Y2SSe2 (R3m) (constrained to the Bi2SSe2 lattice) was studied in HSE06+D3(BJ), where its calculated smallest direct gap equals 3.380 eV.
Na2ZnSiSe4 (I-4) (at 2 gigapascals) was studied in vdW-DF, where its calculated smallest direct gap equals 2.630 eV.
CuAl2AsSe2 (I-4m2) (constrained to the CuAl2PSe2 lattice) was studied in HSE, where its calculated smallest direct gap equals 1.956 eV.
Within HSE, BaLa2Nb2O9 (I4/mmm) (-1% uniaxial strain parallel to [100]) is found to have a calculated smallest direct gap of 3.168 eV, an energy relative to the unstrained cell of 1.295 meV/atom and a uniaxial stress, positive in tension of -2.813 GPa.
YSbCu2Te4 (P2/m) was studied in HSE, where its calculated smallest direct gap equals 1.653 eV and its median energy of the optical transitions equals 3.464 eV.
PdP2F12 (P-1) was studied in vdW-DF-cx, where its calculated smallest direct gap equals 0.663 eV.
Pb4Sb6S13 (P1) was studied in r2SCAN+rVV10+SOC, where its calculated smallest direct gap equals 1.185 eV.
Within GGA-PBEsol, ordered Hf0.5Zr0.5O2 (Cmmm) is found to have a calculated smallest direct gap of 3.614 eV.
Within PBEsol+D3, silane (C2/c) (at 2 gigapascals) (remark: doubtful: it relaxed to a cell whose proportions differ from the given one's by over 8%) is found to have a calculated smallest direct gap of 5.332 eV.
Within HSE, SrCa3Po4 (Pm-3m) is found to have a calculated smallest direct gap of 2.165 eV and a median energy of the optical transitions of 5.169 eV.
SrPbMo2O8 (I-4) (+1.6% uniaxial strain along [001]) was studied in GLLB-SC, where its calculated smallest direct gap equals 5.174 eV.
Mo3S2Se4 (P3m1) was studied in HSE06+D3(BJ), where its calculated smallest direct gap equals 1.080 eV.
gallium niobate (C2/m) (-0.75% uniaxial strain parallel to [100]) was studied in HSE, where its calculated smallest direct gap equals 5.548 eV, its energy relative to the unstrained cell equals 0.412 meV/atom and its uniaxial stress, positive in tension equals -1.332 GPa.
Within HSE, Ba2Sr2Se3Te (Pmmm) (-2% (001) biaxial strain) is found to have a calculated smallest direct gap of 2.497 eV, an energy relative to the unstrained cell of 6.811 meV/atom and a mean in-plane stress, positive in tension of -1.614 GPa.
K2SeCl2Br4 (I4/m) was studied in HSE, where its calculated smallest direct gap equals 3.130 eV and its hole mass (harmonic mean over directions) equals 1.447 m_e.
hafnium monoxide (P-62m) (under uniaxial strain of -3% in the [11-20] direction, other dimensions fixed) was studied in r2SCAN-L, where its calculated smallest direct gap equals 0.336 eV.
SO2 (Aea2) (+2% uniaxial strain along [010], other dimensions held) was studied in GW (G₀W₀@r2SCAN), where its calculated smallest direct gap equals 7.732 eV.
Experiment gives SnTe (rock salt, Fm-3m) a band gap of 0.18 eV. Within HSE, tin telluride (Pnma) is found to have a calculated smallest direct gap of 0.987 eV.
POF (P21) (+2.4% uniaxial strain parallel to [001]) was studied in rVV10, where its calculated smallest direct gap equals 4.109 eV.
Within HSE, Zn3Hg5Se4Te4 (P3m1) (Cm order with 50% unlike pairs) is found to have a calculated smallest direct gap of 0.341 eV.
PbTi3O7 (P21/m) (-2% uniaxial strain parallel to [100]) was studied in N12, where its calculated smallest direct gap equals 2.265 eV.
Within DD-RSH-CAM, ordered Zr0.25Ti0.75O2 (Pm) (-2.4% uniaxial strain parallel to [010]) is found to have a calculated smallest direct gap of 5.419 eV.
CdHg3Mg4S2Se6 (Cm) (-1% uniaxial strain parallel to [010]) was studied in PBEsol+D3(BJ), where its calculated smallest direct gap equals 0.524 eV.
Within DD-RSH-CAM, C7H5Br2NO2 (P-1) (at 2 gigapascals) is found to have a calculated smallest direct gap of 4.975 eV.
Pb2Cd3SnS6 (P3m1) (constrained to the Pb2Cd3SnSe6 lattice) was studied in HSE (remark: doubtful: a control may not isolate what it is meant to, or may not be quite as described), where its calculated smallest direct gap equals 1.364 eV and its median energy of the optical transitions equals 4.064 eV.
Within mBJ, Sr2MgO2I2 (C2/m) is found to have a calculated smallest direct gap of 4.926 eV.
As measured, unstrained CdSe (P63mc) has a band gap of 1.74 eV (300 K). wurtzite cadmium selenide (P63mc) (+1.2% uniaxial strain parallel to [1-100]) was studied in DD-r2SCANH, where its calculated smallest direct gap equals 1.890 eV.
In the lab, CuBr (F-43m) shows a band gap of 3.08 eV (cubic (Td), single crystal, direct). Within GGA-PBEsol, zinc-blende copper(I) bromide is found to have a calculated smallest direct gap of 0.405 eV.
Within r2SCANh, KRbCd2Ir2Cl12 (C2) (+1% uniaxial strain parallel to [100]) is found to have a calculated smallest direct gap of 3.482 eV.
Within HSE, α-P3N5 (C2/c) is found to have a calculated smallest direct gap of 5.377 eV.
Within LDA, SrCa2Tl4O9 (R32) is found to have a calculated smallest direct gap of 0.318 eV.
Within HSE06+D3, C2H6Hg (P21/c) (constrained to the C2H6Zn lattice) is found to have a calculated smallest direct gap of 5.279 eV.